LaTiSiGe2 in I-4m2
functional: DFT-HSE06
remark: doubtful: it includes the strain energy of another functional's geometry
formation energy: -0.5 eV/atom

WGe5C6 in C222
functional: DFT-r2SCAN
formation energy: 0.5 eV/atom

cubic Cr7Ge in Pm-3, no. 200
functional: PET-OMat-S (machine-learned potential)
formation energy: 0.0 eV/atom

trigonal ordered SnS0.5Se1.5 in P-3m1, no. 164
functional: PET-MAD-S 1.6 (machine-learned potential)
remark: doubtful: it includes the strain energy of another functional's geometry
formation energy: -0.4 eV/atom

rhombohedral GaSc3O6 in R-3, no. 148
functional: SevenNet-l3i5+D3(BJ) (machine-learned potential)
formation energy: -3.2 eV/atom

Zr2AlSb3 in P-4m2
functional: r2SCAN-L
remark: doubtful: it includes the strain energy of another functional's geometry
formation energy: -0.6 eV/atom

Cs2CoS2F in P-3m1
functional: DFT-r2SCAN
formation energy: -1.4 eV/atom

hexagonal ZnCoLa in P-6m2, no. 187
functional: DFT-HSE06
remark: doubtful: a missing or small moment may come from starting with too little spin, or none
formation energy: 0.2 eV/atom

orthorhombic Pb3ZrO8 in C222, no. 21
functional: DFT-PBEsol
formation energy: -1.5 eV/atom

monoclinic Zn4AsPN6 in Cm, no. 8
functional: WC
remark: doubtful: it includes the strain energy of another functional's geometry
formation energy: -0.2 eV/atom

tetragonal MnPdLaGe2 in I-4m2, no. 119
functional: DFT-PBEsol
formation energy: -0.7 eV/atom

rhombohedral Pt2LaSi in R-3m, no. 166
functional: DFT-PBEsol
formation energy: -1.0 eV/atom

trigonal GaBiTeO6 in P312, no. 149
functional: DFT-r2SCAN
formation energy: -1.5 eV/atom

ferroelectric NaNO2
functional: RPA@r2SCAN
formation energy: -0.9 eV/atom
lab value: formation enthalpy -85.9 kcal/mol (298 K)

Cs4Sn3PbSb4 in P3m1
functional: DFT-r2SCAN
formation energy: -0.4 eV/atom

Cd2Hg3Zn3Te8 in P3m1
functional: vdW-DF-cx
remark: doubtful: it includes the strain energy of another functional's geometry
formation energy: -0.2 eV/atom

hexagonal PtYGe in P63mc, no. 186
functional: BEEF-vdW
formation energy: -1.0 eV/atom

Cu2ScGaS4 in I-4
functional: DFT-HSE06
formation energy: -1.0 eV/atom

monoclinic NaCP in Cc, no. 9
functional: PET-OMat-S (machine-learned potential)
formation energy: 0.6 eV/atom

W4Al3 in I4/mmm
functional: PET-OMat-S (machine-learned potential)
formation energy: -0.1 eV/atom

orthorhombic ordered In0.4Ga0.6As in Imm2, no. 44
functional: PET-OMat-S (machine-learned potential)
formation energy: -0.3 eV/atom

Cd4SnSiO8 in I-4
functional: DFT-r2SCAN
formation energy: -1.7 eV/atom

211 MAX phase AlV2C
functional: rVV10
formation energy: -0.5 eV/atom
lab value: formation enthalpy -188 kJ/mol, or -0.488 eV per atom (give or take 0.037, at 298 K, from a reaction's equilibrium temperature)

tetragonal Ni2PtMo in I4/mmm, no. 139
functional: DFT (LDA)
remark: doubtful: it includes the strain energy of another functional's geometry
formation energy: -0.2 eV/atom

monoclinic Zn5CdSTe3Se2 in Cm, no. 8
functional: DFT-HSE06
formation energy: -0.7 eV/atom

trigonal Ti5TaC6 in P-3m1, no. 164
functional: SCAN
remark: doubtful: it includes the strain energy of another functional's geometry
formation energy: -1.0 eV/atom

tetragonal Ga3La2Ca in P4/mmm, no. 123
functional: DFT-PBEsol
formation energy: -0.5 eV/atom

rhombohedral CdRuSrH6 in R3m, no. 160
functional: r2SCAN+D3(BJ)+SOC
formation energy: -0.4 eV/atom

K2SnNbO6 in Fm-3m
functional: DFT (LDA)
formation energy: -2.3 eV/atom

Fr2PI3Br2 in Cm
functional: DFT-r2SCAN
formation energy: -1.1 eV/atom

cubic ordered Al0.25In0.75Se in Pm-3m, no. 221
functional: SOGGA
formation energy: -0.4 eV/atom

tetragonal LaZn4 in I4/mmm, no. 139
functional: MS1
formation energy: -0.3 eV/atom
lab value: LaZn4 (Cmcm): formation enthalpy -162 kJ/mol (give or take 0.031, at 298 K, by solution calorimetry in tin)